## beta-Y2Si2O7 (C2/m), +0.5% uniaxial strain along [010]
DFT-PBE results
average volume per atom: 13.3 Å^3/atom
experiment: unstrained Y2Si2O7 (C2/m): volume = 12.92 Å³/atom (280 K, diffraction)

## tetragonal ordered Cd0.5Zn0.5F2 (I4_1/amd, no. 141)
SevenNet-0 (machine-learned potential) results
average volume per atom: 12.2 Å^3/atom

## CuPt-ordered InAlP2 (R3m)
MACE-MPA-0 (machine-learned potential) results
average volume per atom: 23.6 Å^3/atom

## scheelite HfGeO4
PET-MAD-S 1.6 (machine-learned potential) results
average volume per atom: 10.3 Å^3/atom
experiment: volume = 10.34 Å³/atom (diffraction)

## rhombohedral hafnium tin selenide HfSnSe4 (R-3m, no. 166), P = 6 GPa
DFT-r2SCAN results
average volume per atom: 21.4 Å^3/atom

## rhombohedral vanadium nitride V2N (R-3m, no. 166)
DFT-PBE results
average volume per atom: 10.7 Å^3/atom

## tetragonal ordered Mg0.5Zn0.5O (I-42d, no. 122), biaxial ε∥ = +1%, (100) plane
DFT-PBEsol results
average volume per atom: 11.9 Å^3/atom

## PbSb2O6 (R-3m)
DFT-r2SCAN results
average volume per atom: 12.9 Å^3/atom
experiment: PbSb2O6 (P-31m): volume = 14.54 Å³/atom (diffraction)

## triclinic scandium aluminum gallium nitride Sc2AlGaN4 (P-1, no. 2), ordered P-1 structure with 60% unlike-atom pairs
DFT-PBE results
average volume per atom: 10.4 Å^3/atom

## tetragonal Mn-Fe-Pt-Ni compound MnFePtNi9 (P4mm, no. 99)
DFT-PBEsol results
average volume per atom: 11.0 Å^3/atom

## rutile TiO2 (P4_2/mnm, no. 136), biaxial ε∥ = +2.25%, (001) plane
DFT (LDA) results
average volume per atom: 10.4 Å^3/atom
experiment: unstrained TiO2 (P42/mnm): volume = 10.41 Å³/atom (diffraction)

## rhombohedral ordered Sc0.5Ga0.5N (R-3m, no. 166)
DFT-PBE results
average volume per atom: 10.7 Å^3/atom

## Zn3Se2S (Imm2)
PET-OMAD-S (machine-learned potential) results
average volume per atom: 21.3 Å^3/atom

## GeSiO4 (Cmmm), +3% biaxial strain in the (001) plane
PET-OMat-S+D3(BJ) (machine-learned potential) results
average volume per atom: 9.1 Å^3/atom

## trigonal ordered Mg0.25Zn0.75O (P3m1, no. 156), biaxial ε∥ = +0.5%, (0001) plane
DFT-PBEsol results
average volume per atom: 11.9 Å^3/atom

## cubic TiSiO4 (F-43m, no. 216), P = 4 GPa
MACE-MPA-0+D3(BJ) (machine-learned potential) results
average volume per atom: 20.0 Å^3/atom

## orthorhombic Mn-Fe-Co compound MnFeCo2 (Imm2, no. 44), biaxial ε∥ = -2.4%, (001) plane
DFT-PBEsol results
average volume per atom: 10.7 Å^3/atom

## CsSnCl2Br perovskite (P4/mmm, no. 123)
SCAN results
average volume per atom: 36.1 Å^3/atom

## rhombohedral ordered MgS0.6Se0.4 (R3m, no. 160)
DFT-PBE results
average volume per atom: 24.5 Å^3/atom

## cubic barium zirconium titanium oxide Ba2ZrTiO6 (Fm-3m, no. 225)
DFT-PBE results
average volume per atom: 14.2 Å^3/atom

## cubic silver tin bromide Ag2SnBr6 (Fm-3m, no. 225)
PET-OMAD-S (machine-learned potential) results
average volume per atom: 28.5 Å^3/atom

## rhombohedral LaTaP2Br2 (R-3m, no. 166)
rev-vdW-DF2 results
remark: doubtful: it relaxed to a cell whose proportions differ from the given one's by over 8%
average volume per atom: 23.8 Å^3/atom

## Sr2CaMoO6 (Fm-3m)
DFT-r2SCAN results
average volume per atom: 14.1 Å^3/atom
experiment: Sr2CaMoO6 (P21/c): volume = 13.79 Å³/atom (diffraction)

## cubic Ta-Co-W compound TaCoW2 (F-43m, no. 216)
SevenNet-0 (machine-learned potential) results
remark: not the ground state
average volume per atom: 15.3 Å^3/atom

## KNa3In2Al2 (P-4m2), +1% uniaxial strain along [110]
MACE-MPA-0 (machine-learned potential) results
average volume per atom: 25.4 Å^3/atom

## monoclinic Ag-Cu-Sn compound Ag2CuSn (P2_1/m, no. 11), ε_[001] = -0.5%, uniaxial
PET-OMat-S (machine-learned potential) results
average volume per atom: 17.9 Å^3/atom

## rhombohedral GeAs2S2Te2 (R3m, no. 160)
DFT (LDA) results
average volume per atom: 22.1 Å^3/atom

## rhombohedral Hf3SSe5 (R3, no. 146), biaxial ε∥ = +0.5%, (0001) plane
rev-vdW-DF2 results
average volume per atom: 24.6 Å^3/atom

## orthorhombic SiC (Imm2, no. 44)
MACE-MPA-0 (machine-learned potential) results
remark: doubtful: it relaxed to a cell whose proportions differ from the given one's by over 8%
average volume per atom: 11.0 Å^3/atom
experiment: SiC (R3m): volume = 10.35 Å³/atom (diffraction)

## tetragonal SrMnSbF (P4/nmm, no. 129), ε_[001] = -3%, uniaxial
PET-OMat-S (machine-learned potential) results
remark: doubtful: it relaxed to a cell whose proportions differ from the given one's by over 8%
average volume per atom: 23.5 Å^3/atom

## hexagonal AlB5P6 (P-62m, no. 189), P = 4 GPa
PBE+D3(BJ) results
average volume per atom: 14.8 Å^3/atom

## tetragonal copper indium telluride CuIn2Te4 (I-4, no. 82), biaxial ε∥ = +1%, (100) plane
MACE-MPA-0 (machine-learned potential) results
average volume per atom: 34.0 Å^3/atom